crystal & symmetry & case & method & remark & electron effective mass [mₑ] & experimental value \\
\hline
cubic double perovskite PSN & - & - & DFT-PBEsol & - & 0.27 & - \\
Ba$_2$O$_6$SnTi & P4mm & sheared by +3% between the [001] and [100] axes & DFT-PBEsol & - & 0.51 & - \\
Al2SeS & P3m1 & +3% biaxial strain in the (0001) plane & PBE+D3(BJ) & - & 0.48 & - \\
LaNaO$_6$Zr$_2$ & Pmma & Pmma configuration, 67% heteroatomic pairs & DFT (LDA) & doubtful & 0.73 & - \\
P$_4$PdZn & Pc & - & DFT-PBEsol & - & 0.29 & - \\
BaSnZr2O6 & Pmm2 & -3.6% biaxial strain in the (010) plane, other dimensions held & DFT-r2SCAN & - & 0.80 & - \\
O$_2$S$_3$SeTiZr & - & sheet, in-plane strain: +1%, biaxial & DFT (LDA) & - & 0.58 & - \\
In$_4$Mg$_3$N$_8$Zn$_3$ & C2 & - & mBJ & - & 0.15 & - \\
YAP (yttrium monoaluminate) & - & uniaxially strained by -2% along [001] & DFT-PBEsol & doubtful & 2.15 & - \\
BaPbTi2O6 & Pmm2 & +3% biaxial strain in the (100) plane, other dimensions held & DFT-PBE & doubtful & 0.98 & - \\
AlB$_3$N$_4$ & Pmm2 & at 4.5 GPa & rev-vdW-DF2 & - & 0.90 & - \\
anatase TiO2 & I41/amd & +2.4% biaxial strain in the (001) plane & DFT-r2SCAN & - & 0.64 & unstrained TiO2 (anatase, I41/amd): electron mass = 1 m_e (approximate) \\
O$_4$SiSn & Cc & uniaxially strained by +1.2% along [010] & DFT-r2SCAN & - & 0.53 & - \\
Pb$_2$ZrTiO$_6$ (lead zirconate titanate 50/50) & P4/mmm & - & WC & doubtful & 0.75 & - \\
RbCl & Pm-3m & +1% biaxial strain in the (110) plane & PBEsol+SOC & - & 0.36 & unstrained RbCl (Fm-3m): electron mass = 1 m_e (polaron mass, low magnetic field, approximate, cyclotron resonance) \\
HfO$_{10}$Zr$_4$ & Immm & - & r2SCAN+D3(BJ)-ATM & - & 0.89 & - \\
BrCsO$_3$ & R3m & - & DFT-PBE & - & 1.04 & - \\
AlBN$_2$ & P3m1 & - & DFT-PBEsol & - & 0.91 & - \\
CuAu-ordered GaInP$_2$ & P$\bar{4}$m2 & - & PBEsol+D3(BJ) & - & 0.06 & GaInP2 (alloy, F-43m): electron mass = 0.092 m_e (film, optically detected cyclotron resonance) \\
O$_9$Sr$_3$Ti$_2$Zr & Cmmm & (001)-plane biaxial strain: -2.25%, cell clamped out of plane & DFT-r2SCAN & - & 0.65 & - \\
cubic CsSnBr3 & Pm-3m & at 0.5 GPa & DFT-PBE & - & 0.12 & - \\
MoS$_4$W & P$\bar{6}$m2 & uniaxially strained by +2% along [11$\bar{2}$0] & PBE+D3(BJ) & doubtful & 0.60 & - \\
AuCl$_4$Ga & C2/m & - & PBEsol+D3 & - & 0.53 & - \\
spinel zinc indate & - & uniaxially strained by -1% along [111] & DFT (LDA) & - & 0.16 & - \\
buetschliite (C$_2$CaK$_2$O$_6$) & - & (0001)-plane biaxial strain: +3%, cell clamped out of plane & DFT-r2SCAN & - & 0.70 & - \\
LiNbO$_3$ (lithium metaniobate) & C2/m & uniaxially strained by +1% along [010] & DFT (LDA) & doubtful & 1.32 & - \\
GeSi$_{11}$ & C2 & - & DFT (LDA) & doubtful & 0.28 & - \\
CdZn3S3Se & P3m1 & - & DFT-PBEsol & - & 0.13 & - \\
LaLuO3 & R-3c & at 16 GPa & revPBE+D3(BJ) & - & 0.65 & - \\
BrGe$_2$IP$_2$Sn$_2$ & - & sheet, in-plane strain: -1.5%, biaxial & DFT-PBEsol & - & 0.23 & - \\
BiHf$_2$NaO$_6$ & R3 & at 4 GPa & DFT-PBE & - & 0.54 & - \\
NbO$_6$Pb$_2$Sb & Amm2 & under biaxial strain of +0.8% in the (001) plane & DFT-PBEsol & - & 0.57 & - \\